{"compound": "Ga4 S3 Se1", "space_group": "Pm", "method": "HSE06+D3", "crystallographic density D_x [g/cc]": 4.111, "average distance from each atom to its closest neighbor [angstrom]": 2.348}
{"compound": "Ba5 O14 Sr1 Ti4", "space_group": "Amm2", "method": "PBEsol+U", "computed bandgap energy [eV]": 2.2}
{"compound": "bcc indium metal", "method": "vdW-DF2", "atomic volume [Å³/atom]": 34, "observed": "In (I4/mmm): volume = 26.02 Å³/atom (diffraction)"}
{"compound": "Mn3N2", "space_group": "I4/mmm", "system": "+2% biaxial strain in the (001) plane, other dimensions held", "method": "DFT (PBEsol)", "remark": "not the ground state; doubtful: a control may not isolate what it is meant to, or may not be quite as described", "average distance from each atom to its closest neighbor [angstrom]": 1.937, "shortest Mn–X distance (X in the first shell) [angstrom]": 1.886, "longest Mn bond length in the first coordination shell [angstrom]": 2.022}
{"compound": "ErLi2Au3", "space_group": "P4/mmm", "system": "on the lattice of LaLi2Au3", "method": "PBEsol+SOC", "average DOS within approximately ±0.2 eV of the Fermi level [states/eV per atom]": 1.287, "maximum spin magnetic moment on a single atom [μ_B]": 2.303, "maximum on-site orbital magnetic moment (absolute value) [μ_B]": 3.586}
{"compound": "L12 titanium trialuminide", "space_group": "Pm-3m", "system": "uniaxial [110] strain of -3%", "method": "r2SCAN meta-GGA", "crystallographic density D_x [g/cc]": 3.524, "average distance from each atom to its closest neighbor [angstrom]": 2.712, "shortest Al–X distance (X in the first shell) [angstrom]": 2.712, "longest Al bond length in the first coordination shell [angstrom]": 2.808, "mean ε_trans [%]": 0.625, "observed": "unstrained TiAl3 (I4/mmm): density = 3.4 g/cm³"}
{"compound": "auric chloride (AuCl3)", "space_group": "P21/c", "system": "(001) plane strained biaxially by +1.5%", "method": "rev-vdW-DF2", "median photon energy hν for optical transitions [eV]": 3.857, "strain energy per atom [meV/atom]": 0.233, "mean in-plane stress (negative in compression) [GPa]": 0.202}
{"compound": "Cd1 Pb1 S1 Se1", "space_group": "R3m", "method": "HSE06 hybrid DFT", "computed E_g (direct) [eV]": 2.013}
{"compound": "Li1 Sc1 Te2", "space_group": "Imm2", "method": "HSE06 hybrid DFT", "computed bandgap energy [eV]": 1.2}
{"compound": "B2 C2 La3 N2", "space_group": "C2/m", "system": "(100) plane strained biaxially by +1%", "method": "rMS-RPBEl", "computed bandgap energy [eV]": 0.0}
{"compound": "Co1 Ta1 Ti1 W1", "space_group": "F-43m", "method": "HSE06 hybrid DFT", "average DOS within approximately ±0.2 eV of the Fermi level [states/eV per atom]": 0.293, "average Fermi velocity [10⁵ m/s]": 3.236, "G_H [GPa]": 107.7, "E_VRH [GPa]": 277.8, "elastic stiffness c11 [GPa]": 411.6, "elastic stiffness c12 [GPa]": 124.4}
{"compound": "Cd1 Cl6 Rb1 Sb1", "space_group": "P312", "method": "r2SCAN meta-GGA", "atomic volume [Å³/atom]": 33}
{"compound": "Nb8Mn", "space_group": "Fmmm", "system": "at 4 GPa", "method": "DFT (PBEsol)", "atomic volume [Å³/atom]": 16}
{"compound": "C1 Ge2 Mo1 W1 Y2", "space_group": "Cm", "system": "+3% [001] uniaxial strain, lateral dimensions fixed", "method": "DFT (PBEsol)", "remark": "doubtful: the average over energy may be far from the value at the Fermi level itself, and can even change the other way", "average DOS within approximately ±0.2 eV of the Fermi level [states/eV per atom]": 0.282}
{"compound": "Mn3 Se4", "space_group": "Fd-3m", "method": "DFT (PBEsol)", "remark": "not the ground state", "maximum spin magnetic moment on a single atom [μ_B]": 3.678, "ν (Hill average)": 0.339, "longitudinal wave speed c_L in a polycrystal [km/s]": 3.917, "polycrystalline transverse sound velocity [km/s]": 1.935, "elastic Debye temperature θ_D [K]": 241.8}
{"compound": "Al1 In1 S6 Zn3", "space_group": "R3", "method": "r2SCAN meta-GGA", "computed bandgap energy [eV]": 2.5}